DFT (r2SCAN) run on Ag3O [R-3c] finished: magnetic moment = 0.0 μ_B/atom
DFT (r2SCAN) run on monoclinic lithium aluminum tetrafluoride (LiAlF4) [C2/c], temperature: 300 finished: r2SCAN BTE 4ph share of heat-carrying phonon scattering at T = 300 K = 14 %, phonon mean free path at 50% cumulative lattice thermal conductivity at 300 K (BTE, r2SCAN) = 6.9 nm
r²SCAN+rVV10 run on BaTl6Bi [Fm-3m] finished: ΔEf = -0.1 eV atom⁻¹
r²SCAN+rVV10 run on hexagonal BaZnSi [P63/mmc] finished: atomic volume = 27 Å3/atom; vs lab value: volume 26.90 Å³/atom (diffraction)
hybrid DFT (HSE06) run on tetragonal lead zirconate titanate 50/50 (Pb2ZrTiO6) [P4mm] finished: atomic volume = 14 Å3/atom
PBEsol, quasi-harmonic to first order run on KNaTm2Pb4 [P4/mmm] finished: PBEsol coefficient of linear thermal expansion (CLTE) at 300 K, averaged over the three axes = 24.6 ppm/K, mode-averaged Grüneisen parameter at 300 K calculated with the PBEsol functional = 1.72
r²SCAN+rVV10 run on Zn2PCl [P-4m2] finished: ΔEf = -0.7 eV atom⁻¹
DFT (r2SCAN) run on trigonal Sr2PdC3 [P3m1] finished: highest Γ-point phonon frequency without LO–TO splitting = 1417 1/cm, lowest optic-mode frequency ω_opt,min = 31 1/cm, rms vibrational wavenumber = 683 1/cm